Cs2CuNbSe4 (Fddd) (on the r2SCAN+rVV10 structure) was studied in HSE06 hybrid DFT, where its calculated VBM–CBM gap equals 2.54 eV.
In experiments on RbY(TeO3)2 (Pnma), a = 13.728, b = 6.041, c = 8.632 Å (298 K, diffraction, on the paper's own axes). RbY(TeO3)2 (Pnma) was studied in r2SCANh, where its length of lattice vector a equals 13.815 Å, its lattice constant b equals 6.047 Å and its c-axis lattice parameter equals 8.668 Å.
In experiments on KTaO3 (Pm-3m), the Debye temperature is 311 K (single crystal). Within LAK, KTaO3 (Pm-3m) is found to have a compressional wave velocity v_p of 7.50 km/s, a shear-wave speed of 4.41 km/s and a Debye characteristic temperature of 617 K.
When NbB (Cmcm) is measured, the Debye temperature is 566 K (calorimetric, traces of Nb3B2, low-temperature specific heat). Within revTPSS, CrB-type NbB (#63) is found to have a compressional wave velocity v_p of 8.62 km/s, a shear-wave speed of 5.32 km/s and a Debye characteristic temperature of 777 K.
In experiments on BaB6 (Pm-3m), a = 4.269 Å (simple cubic CsCl structure). BaB6 (Pm-3m) was studied in PBE0, where its length of lattice vector a equals 4.256 Å.
m-LaNbO4 was studied in B3LYP, where its electronic contribution to the dielectric constant equals 3.98.
When Y3Ga5O12 (Ia-3d) is measured, the band gap is 6.6 eV (garnet, 298 K). Y3Ga5O12 (Ia-3d) (on the r2SCAN structure) was studied in G0W0@r2SCAN, plus r2SCAN's shift by spin-orbit coupling, where its calculated VBM–CBM gap equals 6.03 eV.
Experimentally, GdVO4 (I41/amd) has a volume of 13.86 Å³/atom (293 K, diffraction). Within PBEsol, at 300 K with vibrations, on the crystal relaxed again in that, zircon GdVO4 is found to have a mean atomic volume of 13.6 Å3/atom.